Calculations on La2Mg3Si3O12 in I41/acd with a calculation of Ce³⁺'s light (r²SCAN+U ΔSCF and a learned potential's force constants) (remark: in a strongly distorted host) yield a width of each of Ce³⁺'s two emission bands at 300 K of 268 meV.

With a calculation of Ce³⁺'s light (r²SCAN+U ΔSCF and a learned potential's force constants), we obtain for CaSrBN2Cl in Pnma a width of each of Ce³⁺'s two emission bands at 300 K of 343 meV.

Calculations on AlLaBr6 in P-1 with a calculation of Ce³⁺'s light (r²SCAN+U ΔSCF and a learned potential's force constants) yield a width of each of Ce³⁺'s two emission bands at 300 K of 158 meV.

With a calculation of Ce³⁺'s light (r²SCAN+U ΔSCF and a learned potential's force constants), we obtain for Gd7LuSi6O24 in R3 a width of each of Ce³⁺'s two emission bands at 300 K of 252 meV.